First-principles data

Compound	Space group	System	Theory	Remark	Result	expt.
Y3Si	#166	-	rVV10	doubtful: it includes the strain energy of another functional's geometry	formation energy -0.11 eV/atom	-
Ga3Se2S	#156	+1.5% isotropic strain within the (0001) plane	MS2	-	computed band gap 1.11 eV	-
BaGeV2O8	#164	-	LDA+U	-	computed smallest direct gap 3.307 eV	-
Mn2CoInN	#123	-	SevenNet-l3i5 (machine-learned potential)	-	lowest optical phonon at the zone centre (negative if imaginary) 104.5 cm⁻¹	-
MoAs2	#12	+3.6% biaxial strain in (001), no Poisson relaxation	DFT-r2SCAN	-	density of states within about 0.2 eV of the Fermi level 0.436 states/eV per atom; energy relative to the unstrained cell 41.58 meV/atom; mean in-plane stress, positive in tension 9.928 GPa	-
C10H4Br2N4S4	P21/c	at 1 GPa	r²SCAN+D3(BJ)	-	mean electron effective mass 1.61 m_e	-
CO2	#136	input structure in space group P42/mnm	r²SCAN+D3(BJ)	-	volume 14.0 Å³/atom	CO2 (Pa-3): volume = 14.82 Å³/atom (150 K, diffraction)
HfTaW2Ge2	#99	-	PET-OMAD-S (machine-learned potential)	-	lowest optical phonon at the zone centre (negative if imaginary) 69.97 cm⁻¹	-
Ag2CdZn3Ga2S8	P1	-1.5% uniaxial strain along [010]	DFT-r2SCAN	-	computed smallest direct gap 1.976 eV	-
fluorite CaF2	-	+1% strain applied along the [111] axis	TASK	-	mean electron effective mass 2.22 m_e	-
PtPdPb4	#123	-	PET-OMat-S (machine-learned potential)	-	lowest optical phonon at the zone centre (negative if imaginary) 33.83 cm⁻¹	-
GaAl3P2Sb2	#38	-1% strain applied along the [001] axis	r²SCAN+D3(BJ)	-	volume 24.2 Å³/atom	-
W2MoS2Se2Te2	#156	-	HSE06+D3(BJ)	-	computed band gap 0.17 eV	-
C6H4F4Br2Bi2	P-1	-	HSE06+D3	doubtful	mean electron effective mass 1.91 m_e	-
cubic LaAlO3	-	-	DFT-PBEsol	-	formation energy -3.45 eV/atom	LaAlO3 (perovskite, R-3c): formation enthalpy = -1801.6 kJ/mol (298 K)
AgInOS	#14	-	DFT-HSE06	doubtful: it includes the strain energy of another functional's geometry	formation energy -0.81 eV/atom	-
LiLuRhSb	#216	-	SevenNet-0 (machine-learned potential)	-	bulk modulus 114 GPa	-
cubic Fe3O4	-	+1% strain applied along the [110] axis	DFT-r2SCAN	-	net magnetic moment 0.57 μB/atom	unstrained Fe3O4 (inverse spinel, Fd-3m): saturation moment per atom = 0.581 μB (extrapolated to 0 K from magnetization above 120 K)
SbIn3S6	#11	-	HSEsol	-	computed band gap 2.22 eV	-
Cs2O	-	freestanding sheet	DFT-r2SCAN	-	computed smallest direct gap 1.337 eV	-
MgHg4Zn3Se8	#156	-	PET-MAD-S 1.6 (machine-learned potential)	-	elastic constant C44 15.72 GPa; Poisson's ratio (Hill average) 0.343; longitudinal speed of sound in a polycrystal 3.390 km/s; transverse speed of sound in a polycrystal 1.656 km/s; elastic Debye temperature 185.7 K	-
Ba4Zr4O11	Amm2	-	HSE12	-	computed smallest direct gap 1.358 eV	-
Ca4AsS2Cl	#139	-	DFT-HSE06	-	elastic constant C33 89.13 GPa; elastic constant C44 28.75 GPa; Poisson's ratio (Hill average) 0.217; longitudinal speed of sound in a polycrystal 5.806 km/s; transverse speed of sound in a polycrystal 3.490 km/s; elastic Debye temperature 395.6 K	-
4H-SnS2	-	-	r²SCAN+D3(BJ)	-	volume 23.0 Å³/atom	-
ZrGeO4	#65	-	SevenNet-0 (machine-learned potential)	-	formation energy -2.43 eV/atom	-
HfMn2Ni9	#139	I4/mmm site ordering, fraction of unlike pairs = 67%	DFT-PBEsol	-	energy relative to the P4/mmm order 9.817 meV/atom; Poisson's ratio (Hill average) 0.291; longitudinal speed of sound in a polycrystal 5.796 km/s; transverse speed of sound in a polycrystal 3.145 km/s; elastic Debye temperature 465.0 K	-
BaMg2Hg3O6	#12	-	DFT-r2SCAN	doubtful	mean electron effective mass 0.45 m_e	-
Ag12AuIn3	P4/mmm	-	DFT (LDA)	-	density of states within about 0.4 eV of the Fermi level 0.309 states/eV per atom	-
Ag8Al2P	#12	in the Pd8Al2P lattice	DFT-PBEsol	-	density of states within about 0.4 eV of the Fermi level 0.300 states/eV per atom	-
KIrS2	#194	-	DFT-HSE06	without LO-TO splitting	highest zone-center phonon frequency 356 cm-1	-
MnTiSb2	#164	-	TASK	-	density of states within about 0.2 eV of the Fermi level 0.283 states/eV per atom; mean Fermi velocity 4.306 10⁵ m/s; spin polarisation near the Fermi level 1.16 %; largest spin moment on one atom 4.143 μB	-
AlGeSb	#164	-	DFT-PBEsol	-	volume 27.5 Å³/atom	-